{"compound": "half-Heusler HfNiSn", "space_group": "F-43m", "method": "WC", "Hill-averaged Poisson ratio": 0.251, "longitudinal wave velocity of the polycrystalline aggregate [km/s]": 4.856, "shear sound speed (polycrystalline) [km/s]": 2.799, "Debye temperature from elastic wave velocities [K]": 350.3, "measured": "Poisson's ratio 0.223 (half-Heusler, polycrystal, RUS)"}
{"compound": "MnPd8", "space_group": "I4/mmm", "system": "spins alternating (110) planes", "method": "HSE", "calculated bandgap energy [eV]": 0.00}
{"compound": "cubic MgUSr2O6", "space_group": "Fm-3m, #225", "method": "PET-OMat-S (machine-learned potential)", "atomic volume [Å³ per atom]": 14.3}
{"compound": "SrPbF6", "space_group": "R-3", "method": "SevenNet-0 (machine-learned potential)", "lowest optical-branch frequency at the BZ center (negative for an imaginary mode) [cm^-1]": 88.01}
{"compound": "cubic NbHf3N", "space_group": "Pm-3m, #221", "method": "GGA-PBEsol", "near-Fermi-level density of states (DOS, window half-width ≈ 0.2 eV) [states/eV per atom]": 0.542, "Voigt–Reuss–Hill shear modulus [GPa]": 96.21, "isotropic Young's modulus in the Voigt–Reuss–Hill (VRH) scheme [GPa]": 244.3, "elastic stiffness coefficient c11 [GPa]": 281.8, "elastic stiffness coefficient c12 [GPa]": 123.9, "elastic stiffness coefficient c44 [GPa]": 109.8}
{"compound": "orthorhombic Sr3GeO", "space_group": "Pnma, #62", "method": "GGA-PBEsol", "hole conductivity effective mass (directional harmonic mean) [m_e]": 0.132}
{"compound": "rhombohedral AlZnSbSe", "space_group": "R3m, #160", "system": "at the lattice parameters of CdAlSbSe", "method": "GGA-PBEsol", "average distance from each atom to its closest neighbor [Å]": 2.586, "average distance from the Zn site to its 4 nearest neighbors [Å]": 2.660}
{"compound": "monoclinic PtS2O8", "space_group": "C2/m, #12", "method": "r2SCAN+rVV10", "remark": "doubtful", "hole conductivity effective mass (directional harmonic mean) [m_e]": 4.235}
{"compound": "Nb5Re2", "space_group": "R-3m", "method": "r²SCAN", "near-Fermi-level density of states (DOS, window half-width ≈ 0.2 eV) [states/eV per atom]": 0.511}
{"compound": "monoclinic Pb6H18F2N2Pd", "space_group": "C2/m, #12", "method": "HSE", "calculated min. direct gap [eV]": 2.255}
{"compound": "monoclinic TiZrN2", "space_group": "C2/m, #12", "system": "-4.5% uniaxial deformation along [100], cell otherwise fixed", "method": "MS2", "near-Fermi-level density of states (DOS, window half-width ≈ 0.2 eV) [states/eV per atom]": 0.359}
{"compound": "tetragonal CoRhSr2Si2", "space_group": "P-4m2, #115", "system": "biaxially strained by +2.4% in the (001) plane", "method": "r²SCAN", "near-Fermi-level density of states (DOS, window half-width ≈ 0.2 eV) [states/eV per atom]": 0.543, "half-trace of the in-plane stress tensor (compression negative) [GPa]": 3.249}
{"compound": "Sb7GaP2As6", "space_group": "Pmm2", "method": "r²SCAN", "near-Fermi-level density of states (DOS, window half-width ≈ 0.4 eV) [states/eV per atom]": 0.363}
{"compound": "tetragonal Al2CuAgS4", "space_group": "I-42m, #121", "system": "under an applied pressure of 10 GPa", "method": "HSE", "calculated bandgap energy [eV]": 3.05}
{"compound": "rhombohedral ZnCo4Sc3", "space_group": "R-3m, #166", "method": "PET-OMat-S (machine-learned potential)", "atomic volume [Å³ per atom]": 14.2}
{"compound": "monoclinic NiPdRu2SiGe3", "space_group": "Pm, #6", "method": "GGA-PBEsol", "atomic volume [Å³ per atom]": 14.2}
{"compound": "rhombohedral SiCl3", "space_group": "R-3, #148", "method": "optB88-vdW", "calculated min. direct gap [eV]": 4.876}
{"compound": "tetragonal CoRu8", "space_group": "I4/mmm, #139", "method": "r²SCAN", "magnetic moment per atom [μ_B/atom]": 0.96}
{"compound": "rhombohedral Cu3Ir2Mo3", "space_group": "R32, #155", "method": "MACE-MPA-0 (machine-learned potential)", "lowest optical-branch frequency at the BZ center (negative for an imaginary mode) [cm^-1]": 77.51}
{"compound": "cubic Cr4N", "space_group": "Pm-3m, #221", "method": "SevenNet-0 (machine-learned potential)", "lowest optical-branch frequency at the BZ center (negative for an imaginary mode) [cm^-1]": 62.04}
{"compound": "tetragonal PtAlMn2", "space_group": "P4/mmm, #123", "method": "AM05", "remark": "not the ground state", "near-Fermi-level density of states (DOS, window half-width ≈ 0.2 eV) [states/eV per atom]": 0.862, "average electron speed at the Fermi level [10⁵ m/s]": 3.271, "spin polarisation near the Fermi level [%]": -0.37, "largest single-site spin moment (m_max) [μB]": 2.438}
{"compound": "monoclinic Lu2Si2S7", "space_group": "C2/m, #12", "method": "r²SCAN", "average S-site bond length (first coordination sphere) [Å]": 2.114}
{"compound": "tetragonal Ni4Sr2Si3", "space_group": "I-4m2, #119", "method": "GGA-PBEsol", "magnetic moment per atom [μ_B/atom]": 0.07}
{"compound": "YNiSb", "space_group": "F-43m", "method": "SevenNet-0 (machine-learned potential)", "longitudinal wave velocity of the polycrystalline aggregate [km/s]": 4.415, "shear sound speed (polycrystalline) [km/s]": 2.160, "Debye temperature from elastic wave velocities [K]": 259.9}
{"compound": "Cu2Sb-type manganese aluminum germanide", "system": "uniaxial strain ∥ [100]: +0.5%", "method": "DFT-LDA", "near-Fermi-level density of states (DOS, window half-width ≈ 0.2 eV) [states/eV per atom]": 0.618, "spin polarisation near the Fermi level [%]": -21.22, "largest single-site spin moment (m_max) [μB]": 2.118, "measured": "unstrained MnAlGe (P4/nmm): ordered moment 1.4 μB (powder, for Mn, neutron diffraction)"}
{"compound": "CS2", "space_group": "Pnma", "system": "at 2 GPa", "method": "MACE-MPA-0+D3(BJ) (machine-learned potential)", "remark": "doubtful: it relaxed to a cell whose proportions differ from the given one's by over 8%; without LO-TO splitting", "highest optical phonon frequency at Γ [cm^-1]": 1543, "measured": "CS2 (Cmce) at ambient pressure: highest zone-centre phonon 1530 cm⁻¹ (ATR infrared)"}
{"compound": "rhombohedral Bi2NiCoIn2", "space_group": "R3m, #160", "system": "at the lattice parameters of In2CoNiSb2", "method": "vdW-DF-cx", "calculated bandgap energy [eV]": 0.00}
{"compound": "tetragonal TaW4Nb5", "space_group": "P4/mmm, #123", "method": "GGA-PBEsol", "remark": "doubtful", "Voigt–Reuss–Hill shear modulus [GPa]": 71.18, "isotropic Young's modulus in the Voigt–Reuss–Hill (VRH) scheme [GPa]": 193.9, "elastic stiffness coefficient c44 [GPa]": 57.75, "Hill-averaged Poisson ratio": 0.362, "longitudinal wave velocity of the polycrystalline aggregate [km/s]": 4.900, "shear sound speed (polycrystalline) [km/s]": 2.277}
{"compound": "Zr2Hf2S7Se", "space_group": "Cm", "system": "at 4 GPa", "method": "HSE", "calculated bandgap energy [eV]": 0.88}
{"compound": "Tm3PbC", "space_group": "Pm-3m", "method": "HSE", "calculated bandgap energy [eV]": 0.00}
{"compound": "monoclinic Cd3Hg2Se3Te2", "space_group": "Cm, #8", "method": "MACE-MPA-0 (machine-learned potential)", "lowest optical-branch frequency at the BZ center (negative for an imaginary mode) [cm^-1]": 26.04}
{"compound": "C3Cl3N3", "space_group": "C2/c", "method": "r2SCAN+D4", "atomic volume [Å³ per atom]": 17.1, "measured": "C3Cl3N3 (Pmmn): volume 21.63 Å³/atom (diffraction)"}